{"formula": "K2AuBiI6", "sg": "Fm-3m", "xc": "PW91", "remark": "doubtful: it includes the strain energy of another functional's geometry", "formation enthalpy [eV per atom]": -0.8}
{"formula": "In2Ga2SbBi3", "sg": "Pm", "xc": "SCAN", "remark": "doubtful: it includes the strain energy of another functional's geometry", "formation enthalpy [eV per atom]": 0.1}
{"formula": "Ni2Ag3Cu2Ga", "sg": "Pmmm", "xc": "vdW-DF-cx", "remark": "doubtful: it includes the strain energy of another functional's geometry", "formation enthalpy [eV per atom]": 0.0}
{"formula": "HfTiO4", "sg": "I41/a", "xc": "RPBE", "remark": "doubtful: it includes the strain energy of another functional's geometry", "formation enthalpy [eV per atom]": -3.1, "measured": "HfTiO4 (orthorhombic alpha-PbO2 type, disordered, Pbcn): formation enthalpy = -3.513 eV/atom (powder, 298 K, oxide-melt solution calorimetry with tabulated oxide enthalpies)"}